First-principles data

At the PBE+D3(BJ) level, the (1 1 0) face of zincblende AlP (No. 216) (17.4 Å thick) shows an ionization potential of 5.72 eV.
At the HSEsol level, the (11-20) face of rhombohedral Al3 As2 In2 P3 (No. 160) (8.1 Å thick) shows an ionization potential of 5.91 eV.
At the DFT-LDA level, a freestanding sheet of 4H-SnSe2 (2-layer-thick film) shows an ionization potential of 6.18 eV.
At the DFT (PBEsol) level, the (110) surface of CaC2-I (I4/mmm) (8.1 Å film) shows an ionization potential of 4.89 eV.
According to DFT (PBEsol), the (111) surface of Ca2OsH6 (Fm-3m) (4.1 Å film) has an ionization potential of 3.82 eV.
At the DFT-LDA level, a freestanding sheet of monoclinic Ge1 S1 Se5 Sn2 (No. 8) (2-layer-thick film) (remark: doubtful) shows an ionization potential of 6.15 eV.
At the DFT (PBEsol) level, the (1 1 0) face of chalcopyrite MgSiN2 (9.8 Å thick) shows an ionization potential of 5.36 eV.
At the PBE+D3(BJ) level, a freestanding sheet of orthorhombic O1 Sn1 (No. 31) (1 monolayer) shows an ionization potential of 5.39 eV. In experiments on O1 Sn1 (P4/nmm), the ionisation energy is 4.65 eV (film, p-type, measured in air, photoelectron spectroscopy in air).
At the DFT-LDA level, a freestanding sheet of hexagonal Se1 Te1 W1 (No. 186) (3-layer-thick film) (remark: doubtful) shows an ionization potential of 5.75 eV.
At the DFT (PBE) level, the (0 1 0) face of orthorhombic Li2 O2 Pd1 (No. 71) (7.6 Å thick) shows an ionization potential of 4.11 eV.
According to DFT (r2SCAN), the (100) surface of PdSe2 (Pa-3) (6.3 Å film) has an ionization potential of 5.29 eV.
At the HSE06@PBE level, the (1 0 0) face of orthorhombic O2 Si1 (No. 33) (10.2 Å thick) shows an ionization potential of 8.24 eV. In the lab, O2 Si1 (amorphous) shows an ionisation energy of 9.4 eV.
At the DFT (PBEsol) level, the (0 0 1) face of rocksalt LiCl (7.7 Å thick) shows an ionization potential of 7.02 eV.
At the r2SCAN+rVV10 level, a freestanding sheet of monoclinic S1 Se1 Sn1 (No. 12) (2-layer-thick film) shows an ionization potential of 6.47 eV.
According to HSE06@PBE, the (10-10) face of trigonal Al6 As3 P2 Sb1 (No. 157) (12.0 Å thick) has an ionization potential of 5.77 eV.
At the r2SCAN+D3(BJ) level, the (110) surface of GaAlP2 (I-42d) (5.8 Å film) shows an ionization potential of 5.78 eV.
At the B3LYP+D3(BJ)-ATM level, the (0001) surface of ilmenite-type LiNbO3 (R-3) (18.9 Å film) shows an ionization potential of 8.00 eV.
According to DFT (r2SCAN), the (100) surface of RbO (Immm) (8.3 Å film) has an ionization potential of 2.00 eV.
At the DFT (r2SCAN) level, a freestanding sheet of Bi3 Sb1 Se1 Te5 (remark: doubtful) shows an ionization potential of 5.63 eV.
According to DFT (PBEsol), the (1 0 0) face of tetragonal As3 In5 Sb2 (No. 119) (8.9 Å thick) has an ionization potential of 4.63 eV.
At the DFT (r2SCAN) level, a (10-10) thin film of Ga1 N1 (≈14 Å thick, Ga → B substitution at the outermost Ga sites) shows an ionization potential of 6.09 eV.
At the SCAN level, the (10-10) surface of wurtzite AlN (P63mc) (8.1 Å film) shows an ionization potential of 5.89 eV. As measured, AlN (P63mc) has an ionisation energy of 9.5 eV (air-exposed epitaxial film, unchanged after sputter and anneal, synchrotron ARUPS).
According to hybrid DFT (HSE06), the (0001) surface of h-MgO (P63/mmc) (10.6 Å film) has an ionization potential of 6.68 eV. In the lab, MgO (Fm-3m) shows an ionisation energy of 9.1 eV (UPS).
According to DFT (PBE), a (001) film of LiI (about 15 Å thick, with Cu for the outermost Li) has an ionization potential of 4.30 eV.
According to RPBE+D3, the (11-20) face of rhombohedral Ag2 Br1 I1 (No. 160) (4.5 Å thick) has an ionization potential of 5.23 eV.
According to HSE06@PBE, a sheet of SnPtS2Se2 (Pm) (1 layer) (remark: doubtful) has an ionization potential of 5.91 eV.
At the rev-vdW-DF2 level, a freestanding sheet of alpha-GeSe (3-layer-thick film) shows an ionization potential of 4.71 eV. Measurements on GeSe (orthorhombic (GeS-type, Pnma)) find an ionisation energy of 5.47 eV (photoemission).
At the DFT (r2SCAN) level, the (010) surface of GaAl2P2As (Imm2) (11.7 Å film) shows an ionization potential of 5.56 eV.
According to DFT (PBE), the (1 1 0) face of orthorhombic SnS (No. 62) (5.7 Å thick) has an ionization potential of 5.30 eV. In experiments on SnS (Pnma), the ionisation energy is 4.71 eV (single crystal, 300 K, XPS).
According to DFT (PBE), the (0 0 1) face of monoclinic Hf1 O4 Ti1 (No. 13) (7.7 Å thick) has an ionization potential of 6.07 eV.
At the DFT (PBEsol) level, the (100) surface of BaCdAsF (P4/nmm) (4.4 Å film) shows an ionization potential of 3.70 eV.
At the DFT-LDA level, a neutral Te vacancy (next to 3 P) in a sheet of As1 P1 Te3 (30-site supercell) (remark: doubtful) shows an ionization potential of 4.26 eV.